compound & space group & case & theory & remark & result & measured \\
\hline
Ge1 Si1 & R$\bar{3}$m, rhombohedral & -0.5% biaxial strain in the (0001) plane & GGA-PBEsol & - & volume 21.3 Å³ per atom & - \\
Co2 Mo1 & Fd$\bar{3}$m, cubic & - & GGA-PBE & - & formation energy 0.05 eV per atom & - \\
rocksalt lithium hydride & - & - & GGA-PBE & - & static dielectric constant 14.7 & static permittivity = 12.9 \\
15R-carborundum & - & +0.5% biaxial strain in the (0001) plane & PET-OMat-S (machine-learned potential) & - & energy relative to the unstrained cell 0.932 meV/atom; mean in-plane stress, positive in tension 2.817 GPa & - \\
Cd1 Se1 Te1 Zn1 & Pm, monoclinic & +1% biaxial strain in the (001) plane & HSE06@PBE & - & calculated band gap 1.32 eV & - \\
CdSnO3 & Cm & - & SCAN & doubtful: it includes the strain energy of another functional's geometry & formation energy -1.55 eV per atom & - \\
C3 Si2 Ti1 & P3m1, trigonal & -4.5% biaxial strain in the (0001) plane, other dimensions held & GGA-PBE & - & mean electron effective mass 0.73 electron masses & - \\
Al6 As1 N5 & Cm, monoclinic & - & HSE06 & - & calculated smallest direct gap 0.768 eV & - \\